DFT results

When In<sub>6</sub>As<sub>3</sub>SbP<sub>2</sub> (space group P31m) (under uniaxial strain of -3% in the [0001] direction, other dimensions fixed) is calculated with PET-OMAD-S+D3(BJ) (machine-learned potential), the strain-induced change in total energy is 8.822 meV atom⁻¹ and the uniaxial stress (+ tensile, − compressive) is -3.524 GPa. We ran PET-OMAD-S (machine-learned potential) on AgCuPdSn (space group R3m) (at 3 GPa) and found that its volume per atom is 15.5 Å^3/atom. We ran DFT (PBEsol) on MgCu<sub>2</sub>SnS<sub>4</sub> (space group I-4) and found that its electron effective mass m* is 0.09 m₀. When CoNi3Si8 (space group Pmmm) (+1.5% biaxial strain in the (001) plane, other dimensions held) is calculated with DFT (PBEsol) (remark: doubtful), the average DOS within approximately ±0.4 eV of the Fermi level is 0.216 states/eV per atom. When AgMg<sub>4</sub>As<sub>3</sub> (space group P-6m2) is calculated with revPBE, the average DOS within approximately ±0.2 eV of the Fermi level is 0.248 states/eV per atom. When 1T-NbTe<sub>2</sub> (space group P-3m1) (-3% biaxial strain parallel to (0001)) is calculated with vdW-DF-C09, the volume per atom is 25.6 Å^3/atom. When unstrained NbTe2 (C2/m) is measured, the volume is 26.20 Å³/atom (diffraction). When Ga3AlSb4 (space group R3m) is calculated with PET-OMat-S (machine-learned potential), the volume per atom is 30.1 Å^3/atom. When HfN (space group P6<sub>3</sub>/mmc) is calculated with DFT (PBEsol) (remark: doubtful), the avg. Fermi velocity v<sub>F</sub> is 5.093 10⁵ m/s. We ran GFN1-xTB (tight binding) on ordered Ge<sub>0.375</sub>Si<sub>0.625</sub> (space group Pmm2) and found that its frequency of the lowest Γ-point optical mode (negative values denote imaginary frequencies) is 80.20 cm-1. We ran MACE-MPA-0 (machine-learned potential) on a nanosheet of FeBr<sub>2</sub> (biaxial in-plane strain ε = +3%) (remark: without LO-TO splitting) and found that its highest-frequency Γ mode without LO–TO splitting is 187 cm-1. We ran DFT-LDA on MoTiS<sub>4</sub> (space group P-6m2) (remark: doubtful: it includes the strain energy of another functional's geometry) and found that its ΔH<sub>f</sub> is -1.26 eV atom⁻¹. When MgSc<sub>2</sub>O<sub>4</sub> (space group I4/mmm) is calculated with MACE-MPA-0 (machine-learned potential), the volume per atom is 11.1 Å^3/atom. We ran PBE+U on Tl<sub>4</sub>MnBiF<sub>9</sub> (space group Pmc2<sub>1</sub>) and found that its net spin moment is 0.33 Bohr magnetons per atom. When WMoN2 (space group Pmm2) (+2% uniaxial strain along [100]) is calculated with DFT (PBEsol), the volume per atom is 10.1 Å^3/atom. We ran DFT (PBEsol) on InSn (space group P6<sub>3</sub>/mmc) (ε<sub>biax</sub> = +1% in the (11-20) plane, all other strains zero) (remark: doubtful) and found that its average DOS within approximately ±0.2 eV of the Fermi level is 0.556 states/eV per atom and its avg. Fermi velocity v<sub>F</sub> is 10.73 10⁵ m/s. We ran r2SCAN meta-GGA on anatase-type SnO<sub>2</sub> (space group I4<sub>1</sub>/amd) (-4.5% biaxial strain parallel to (100)) (remark: doubtful) and found that its hole effective mass m<sub>h</sub>* harmonically averaged over directions is 2.348 m₀. When SnCd<sub>6</sub>SeTe<sub>6</sub> (space group Cm) is calculated with r2SCAN meta-GGA, the average DOS within approximately ±0.4 eV of the Fermi level is 0.133 states/eV per atom. When Ba3AlAs3 (space group Cmce) (+2.25% shear strain between [010] and [001]) is calculated with PBE+D3(BJ), the hole effective mass m<sub>h</sub>* harmonically averaged over directions is 0.785 m₀. We ran revTPSS on ordered Mg<sub>0.125</sub>Cd<sub>0.5</sub>Zn<sub>0.375</sub>O (space group Pm) (+2.4% uniaxial deformation along [001]) and found that its calculated electronic band gap is 0.22 eV. We ran r2SCAN meta-GGA on CuAu-ordered In<sub>0.5</sub>Ga<sub>0.5</sub>Sb and found that its volume per atom is 32.0 Å^3/atom. We ran DFT-LDA on W<sub>3</sub>NbS<sub>4</sub>Te<sub>4</sub> (space group P3m1) and found that its calculated electronic band gap is 0.00 eV. We ran PET-OMAD-S (machine-learned potential) on alpha-GaPO<sub>4</sub> (-0.5% uniaxial deformation along [11-20]) and found that its volume per atom is 12.9 Å^3/atom. In the lab, unstrained GaPO4 (P3121) shows a volume of 12.74 Å³/atom (293 K, diffraction). We ran PBE+U on AgAu<sub>2</sub>VO<sub>4</sub> (space group C2/c) and found that its a is 11.30 Å, its lattice constant b is 5.392 Å, its unit-cell edge length c is 10.58 Å and its β angle of the conventional unit cell is 122.0 degrees. When InGa<sub>2</sub>PAs<sub>2</sub> (space group P3m1) (-3.6% uniaxial deformation along [1-100]) is calculated with r2SCAN+D3(BJ), the strain-induced change in total energy is 10.58 meV atom⁻¹ and the uniaxial stress (+ tensile, − compressive) is -3.961 GPa.